DFT results

| formula | space group | method | average volume per atom [A^3/atom] | lab value |
|---|---|---|---|---|
| Nd2MoTe3O12 | Pnma | r²SCAN+rVV10 | 14.7 | volume 14.87 Å³/atom (293 K, diffraction) |
| InSb2S4I | C2/m, no. 12 | r²SCAN+rVV10 | 25.5 | - |